DFT results

formula & space group & system & functional & remark & result & measured \\
\hline
Tl$_2$AsGeH & P2$_1$/m & - & r2SCAN+rVV10 & - & volume 23.3 Å³ per atom & - \\
C$_8$H$_8$O$_2$Te$_2$ & P$\bar{1}$ & - & HSE06+D3 & - & volume 12.4 Å³ per atom & - \\
Zr$_4$C$_2$PSe & P$\bar{6}$m2 & using the Ti$_4$C$_2$PSe cell parameters & r2SCAN+rVV10 & - & density of states within about 0.2 eV of the Fermi level 0.320 states/eV per atom & - \\
BaPbUCoO$_6$ & P4/nmm & - & r²SCAN & - & volume 14.9 Å³ per atom & - \\
Ba$_2$ZrTiN$_4$ & P4mm & - & r²SCAN & - & shear modulus (Hill average) 45.96 GPa; Young's modulus (Hill average) 120.8 GPa; elastic constant C11 176.4 GPa; elastic constant C12 121.9 GPa; elastic constant C13 72.22 GPa & - \\
Hf2IrRhMn2Ga2 & P-4m2 & - & r²SCAN & - & reflectance at 589 nm 53.26 %; refractive index at 589 nm 3.549; extinction coefficient at 589 nm 3.111; refractive index at 193 nm 1.739; extinction coefficient at 193 nm 2.375 & - \\
WMoS3Te & - & sheet & HSE06@PBE & doubtful & ionization potential 6.06 eV & - \\
La2STeH2 & P-3m1 & - & PBEsol & - & elastic constant C33 120.2 GPa; elastic constant C44 56.04 GPa; Poisson's ratio (Hill average) 0.225; longitudinal speed of sound in a polycrystal 4.814 km/s; transverse speed of sound in a polycrystal 2.867 km/s; elastic Debye temperature 351.1 K & - \\
C$_{22}$H$_{18}$N$_4$O$_6$S$_2$ & P2$_1$/c & - & r2SCAN+D3(BJ)-ATM & - & volume 9.8 Å³ per atom & volume = 9.99 Å³/atom (123 K, diffraction) \\
Pb$_3$SnSeTe$_2$S & Pmm2 & +0.8% (001) biaxial strain & HSE06 & - & theoretical band gap 0.49 eV & - \\
AuHg4 & I4/mmm & - & vdW-DF-C09 & - & density of states within about 0.2 eV of the Fermi level 0.369 states/eV per atom & - \\
RuPtCuAl & F$\bar{4}$3m & - & r²SCAN & doubtful & net moment 0.27 μB per atom & - \\
NbZrInAl & P4mm & - & LDA & doubtful & mean Fermi velocity 4.032 10⁵ m/s & - \\
Ir$_2$PbB$_2$ & I4/mmm & - & r²SCAN & - & volume 14.2 Å³ per atom & - \\
AlB$_3$N$_3$P & Amm2 & - & AM05 & - & density of states within about 0.2 eV of the Fermi level 0.156 states/eV per atom & - \\
Cs2SiAsP & Ima2 & - & PBEsol & - & hole mass (harmonic mean over directions) 0.676 m_e & - \\